DFT results

PbGe2O6 (P321) by r2SCAN → heat of formation -1.52 eV/atom
C1b MnPtSb by r2SCAN → heat of formation -0.61 eV/atom
Ti2TaVC4 (I-4m2) by r2SCAN → heat of formation -0.82 eV/atom
KTlSe (P21/m) by r2SCAN+rVV10 → heat of formation -0.88 eV/atom
La2B8O15 (P2/c) by r2SCAN → heat of formation -2.90 eV/atom
KVCl6 (I-4) by r2SCAN+rVV10 → heat of formation -1.53 eV/atom
LaCdScO4 (Pnma) by r2SCAN → heat of formation -3.02 eV/atom
NaCaTiTaO6 (P21) by r2SCAN → heat of formation -3.16 eV/atom
Ta3Ge2 (P4/mbm) by r2SCAN → heat of formation -0.33 eV/atom
Ba2Ca2Sb2O (I4/mmm) by r2SCAN+rVV10 → heat of formation -1.92 eV/atom
BaScSb (P4/nmm) by r2SCAN+rVV10 → heat of formation -0.98 eV/atom
LuScTe2 (R-3m) by r2SCAN → heat of formation -1.25 eV/atom
Ba2BiH2 (I4/mmm) by r2SCAN+rVV10 → heat of formation -0.82 eV/atom
GaSbTe (R-3m) by r2SCAN+D4 → heat of formation -0.25 eV/atom
MgZn4Be3Te8 (P-4) by r2SCAN → heat of formation -0.57 eV/atom
Rb8AuIn11 (R-3c) by r2SCANh → heat of formation -0.29 eV/atom
OsB4 (P42/nmc) by HSE06 → heat of formation -0.10 eV/atom
SnGeSe2 (R3m) by r2SCAN+rVV10 → heat of formation -0.30 eV/atom
Li2MgSiTe4 (I-4) by r2SCAN → heat of formation -0.76 eV/atom
LaV2B6 (Immm) by r2SCAN → heat of formation -0.70 eV/atom
Ba2OSe (P4/nmm) by r2SCAN+rVV10 → heat of formation -2.58 eV/atom
In2Pb2As (P-4m2) by r2SCAN+rVV10 → heat of formation 0.08 eV/atom
anti-ThCr2Si2-type Gd2BiO2 by r2SCAN → heat of formation -2.87 eV/atom
ThIr2CdBi2 (P-4m2) by r2SCAN+rVV10 → heat of formation -0.32 eV/atom
AuSiAs (R3m) by HSE06+D3 → heat of formation -0.02 eV/atom
YOF (P-4) by r2SCAN → heat of formation -4.18 eV/atom [observed: YOF (R-3m): formation enthalpy -1235 kJ/mol (powder, 298 K, oxide melt drop solution calorimetry)]
Y3Se4 (Cmmm) by r2SCAN → heat of formation -2.17 eV/atom
CaSmFeO4 (Aem2) by r2SCAN+U → heat of formation -2.92 eV/atom
XeCl2 (I4/mmm) by r2SCAN → heat of formation -0.06 eV/atom
AgAsSe (Pnma) by r2SCAN → heat of formation -0.09 eV/atom
SrCaB12O8N8 (C2) by HSE06 → heat of formation -2.00 eV/atom
Li2Ga3N3H2 (R3m) by HSE06 → heat of formation -0.47 eV/atom